Computed values

Calculations on TaTe4 (P4/mcc) (biaxially strained by -2.4% in the (001) plane) with PET-MAD-S 1.6 (machine-learned potential) yield a cell volume per atom of 29 Å3/atom. Measurements on unstrained TaTe4 (P4cc) find a volume of 28.89 Å³/atom (diffraction).
Calculations on YSc2In2N5 (Imm2) (+1% biaxial strain in the (001) plane) with DFT (r2SCAN) yield a cell volume per atom of 13 Å3/atom.
With DFT (PBEsol), we obtain for Pb2NiWO6 (Fm-3m) (+2% uniaxial strain parallel to [001]) a cell volume per atom of 12 Å3/atom.
Calculations on Mg3Zn3SSe5 (Cm) (biaxially strained by +2.25% in the (001) plane) with DFT (r2SCAN) yield a cell volume per atom of 25 Å3/atom.
Calculations on WMoS2Se2 (P-6m2) (+2% uniaxial strain parallel to [1-100]) with PET-OMat-S+D3(BJ) (machine-learned potential) yield a cell volume per atom of 19 Å3/atom.
Calculations on ordered Si0.375Ge0.625 (Pm) (biaxially strained by +2% in the (010) plane) with DFT (PBE) yield a cell volume per atom of 23 Å3/atom.
With DFT (PBEsol), we obtain for Ga3Al3As5Sb (P3m1) a cell volume per atom of 24 Å3/atom.
With DFT (PBE), we obtain for fluorite CdF2 (Fm-3m) a cell volume per atom of 14 Å3/atom. Experimentally, it has a volume of 13.03 Å³/atom (diffraction).
With GFN1-xTB (tight binding), we obtain for 4H-SiC (under 15 GPa) a cell volume per atom of 11 Å3/atom. In the lab, SiC (24-layer polytype, R3m) at ambient pressure shows a volume of 10.37 Å³/atom (diffraction).
With DFT (PBEsol), we obtain for tetragonal BaC2 (I4/mmm) a cell volume per atom of 22 Å3/atom.
With DFT (PBE), we obtain for Ru2Cu (P4/mmm) a cell volume per atom of 16 Å3/atom.
With DFT (PBEsol), we obtain for InIr (Pm-3m) a cell volume per atom of 17 Å3/atom.
Calculations on KScPb2S6 (Amm2) with DFT (PBEsol) yield a cell volume per atom of 30 Å3/atom.
Calculations on Fe6Co5Ni (Cmmm) with DFT (r2SCAN) yield a cell volume per atom of 11 Å3/atom.
Calculations on NaPb2LaTi4O12 (P-42m) with SevenNet-0 (machine-learned potential) yield a cell volume per atom of 12 Å3/atom.
With DFT-LDA, we obtain for Al2NP (P3m1) a cell volume per atom of 15 Å3/atom.